Calculated properties

Task: estimate the HISS result for CuAuInAlTe4 (I-4, No. 82) (+1.6% equibiaxial strain in (110), other strain components zero).
Answer: theoretical minimum vertical band gap 1.030 eV, strain-induced change in total energy 5.804 meV per atom and direction-averaged in-plane stress σip (positive for tension) 1.877 GPa

Q: What does HSE06 give for KCoF3 (P4/mmm) (+1.5% uniaxial strain along [001])?
A: The highest spin magnetic moment among all atomic sites is 2.777 μ_B.
Experiment gives unstrained KCoF3 (P4/mmm) an ordered moment of 3.33 μB (powder, for Co, neutron diffraction).

Task: estimate the PBEsol result for Fe3GaC2 (P63/mmc, No. 194).
Answer: theoretical bandgap energy 0.00 eV

Q: What does PBEsol give for L10 iron platinum (4 GPa)?
A: The net spin moment is 1.58 μB per atom.
Experimentally, FePt (P4/mmm) at ambient pressure has a net moment of 1.7 μB/atom.

Q: What does r2SCAN give for Sc5In2N7 (C2/m, No. 12) (ordered C2/m structure with 38% unlike-atom pairs)?
A: The reciprocal of the direction-averaged inverse hole effective mass is 0.894 m0.

Task: estimate the r2SCAN result for Co2NiPtAl4 (Pmm2, No. 25).
Answer: density of states within about 0.2 eV of the Fermi energy 0.238 states/eV per atom, spin polarization near the Fermi level 22.79 % and highest spin magnetic moment among all atomic sites 1.017 μ_B

Q: What does PBEsol give for Mg4AuCu2Al (C2/m, No. 12)?
A: The volume per atom is 16.6 Å³/atom.

Q: What does r²SCAN+rVV10 give for TiRuBr6 (P-31m, No. 162) (+0.5% (0001) biaxial strain)?
A: The theoretical bandgap energy is 0.85 eV.